Within r2SCAN+rVV10, triclinic C<sub>17</sub>H<sub>16</sub>AgClN<sub>2</sub> [P-1, triclinic] is found to have a distance to the next valence band of 0.18 eV.
monoclinic La<sub>2</sub>AgAl<sub>2</sub> [C2/m, monoclinic] was studied in r²SCAN, where its plasma frequency equals 2.68 eV, its rms Fermi velocity equals 3.48 ×10⁵ m/s, its resistivity times mean free path equals 25.5 ×10⁻¹⁶ Ω m², its lowest plasma frequency equals 2.48 eV, its highest plasma frequency equals 2.92 eV and its resistivity times mean free path along best axis equals 22.1 ×10⁻¹⁶ Ω m².
Within r²SCAN, rhombohedral YSc<sub>2</sub>Zn<sub>9</sub> [R-3m, rhombohedral] is found to have a resistivity times mean free path along worst axis of 14.7 ×10⁻¹⁶ Ω m².
monoclinic AgNb(PO<sub>4</sub>)<sub>2</sub> [C2/m, monoclinic] was studied in r²SCAN, where its electrons per atom (filled shells, O 2p) equals 5.0 and its band centre from the valence band top (filled shells, O 2p) equals -4.21 eV.
Zr2Ag4Zn3 [Fmmm] was studied in r²SCAN, where its mean Bader basin volume (Zr) equals 15.4 Å³, its mean Bader basin volume (Ag) equals 19.3 Å³ and its mean Bader basin volume (Zn) equals 14.7 Å³.
Measurements on BN (cubic, F-43m) find an electronic permittivity of 4.5 (300 K). Measurements on BN (hexagonal layered (hBN), P63/mmc) find a size of the birefringence of 0.9 (single crystal, at 250 nm, optically negative, imaging spectroscopic ellipsometry). Measurements on BN (zincblende, F-43m) find a refractive index of 2.117 (visible range). Within r2SCAN+rVV10 shifted to the HSE06 gap, hexagonal BN [P-6m2, hexagonal] is found to have a refractive index at long wavelengths of 1.94, an electronic permittivity of 3.76, a refractive index at 589 nm of 1.98, a birefringence at long wavelengths of 0.369, a birefringence at 589 nm of 0.398 and a Abbe number of 35.
Within r²SCAN, tetragonal Ta<sub>2</sub>Mo [I4/mmm, tetragonal] is found to have a wavelength (dip in reflectance) of 480 nm and a reflectance (dip in reflectance) of 50 %.
GdGaO3 [Pnma] was studied in HSE, where its computed least direct gap equals 5.73 eV.